Calculated properties

Compound & Symmetry & System & Method & Result & experiment \\
\hline
double perovskite Ba2LiOsO6 & - & - & TPSS & density of states within about 0.2 eV of the Fermi energy 0.428 states/eV per atom; degree of spin polarisation around E_F 78.87 %; highest spin magnetic moment among all atomic sites 0.410 μB & - \\
rhombohedral In1 La1 O3 & R-3c, #167 & uniaxial strain ε = +1% along [0001] & DFT (PBEsol) & atomic volume 14.0 Å3/atom & unstrained In1 La1 O3 (Pnma): volume 13.97 Å³/atom (295 K, diffraction) \\